Calculated properties

r²SCAN predicts that a (101̄0)-oriented hexagonal Al₃TiHf₂ surface (P6₃/mmc) (9.2 Å thick film) has an average DOS within approximately ±0.2 eV of the Fermi level of 0.918 states/eV per atom.
PBEsol predicts that a (100)-oriented tetragonal Al₃Mn surface (P4₂/mnm) (15.5 Å thick film) has a specific surface energy of 1.88 J/m^2.
HSE06 predicts that a (101)-oriented scheelite-type scandium vanadate surface (I4₁/a) (4.4 Å thick film) has a computed minimum vertical band gap of 5.076 eV. In the lab, bulk ScVO4 (I41/amd) shows an optical gap of 3.49 eV (77 K, lowest band of the luminescence excitation spectrum).
LDA predicts that orthorhombic Cu₃SrBaO₅ (Amm2) (remark: doubtful: it includes the strain energy of another functional's geometry) has a formation energy referenced to the Cmmm phases of Sr₂Cu₃O₅ and Ba₂Cu₃O₅ of 14.95 meV/atom.